Simulation summary

formula & space group & system & theory & heat of formation [eV/atom] & measured \\
\hline
SrPt3Cu2 & P6/mmm & - & DFT (r2SCAN) & -0.59 & - \\
SrLaN4 & C2 & - & DFT (r2SCAN) & -0.83 & - \\
Cd2In2O5 & Ima2 & - & DFT (r2SCAN) & -1.48 & - \\
K7LiCa8Bi8Cl48 & P1 & - & HSEsol & -1.82 & - \\
YPdIn & P-62m & - & DFT (r2SCAN) & -0.90 & - \\
VSi & R-3m & - & DFT (r2SCAN) & 0.01 & - \\
SrAg6Ga2 & P4/mmm & - & r2SCAN+rVV10 & -0.17 & - \\
AlZr7N8 & Fm-3m & - & DFT (r2SCAN) & -1.78 & - \\
ZrSe3 & P21/m & - & r2SCAN+D4 & -1.24 & - \\
Nd3B2N4 & Immm & - & DFT (r2SCAN) & -1.49 & - \\
Rb2NaAu2 & Immm & - & DFT (r2SCAN) & -0.25 & - \\
LiBO2 & I-42d & - & DFT (r2SCAN) & -2.56 & LiBO2 (P21/c): formation enthalpy -1017.9 kJ/mol \\
SrFe2(P2O7)2 & P-1 & - & hybrid DFT (HSE06) & -2.37 & - \\
BaCoO2 & Cmcm & - & DFT (r2SCAN) & -2.05 & - \\
YbO & Fm-3m & no spin & r2SCANh & -3.15 & - \\
TiVGeC & P-3m1 & - & DFT (r2SCAN) & -0.71 & - \\
Ra3In2(PO4)4 & P21/c & - & hybrid DFT (HSE06) & -2.58 & - \\
Hf2ZrGe2 & Cmmm & - & DFT (r2SCAN) & -0.81 & - \\
Mg8Hg3GeS12 & P1 & - & r2SCANh & -1.15 & - \\
Pu5Ru2Pt & I4/mcm & - & DFT (r2SCAN) & -0.42 & - \\
LiVMoO6 & P21/m & - & hybrid DFT (HSE06) & -2.16 & - \\
YGa & R-3m & - & r2SCAN+rVV10 & -0.49 & YGa (Cmcm): formation enthalpy -140 kJ/mol (powder, high-temperature direct synthesis calorimetry) \\
Ti5Mn4In & P4/mmm & - & DFT (r2SCAN) & -0.15 & - \\
Pr3AlN & Pm-3m & - & DFT (r2SCAN) & -0.84 & - \\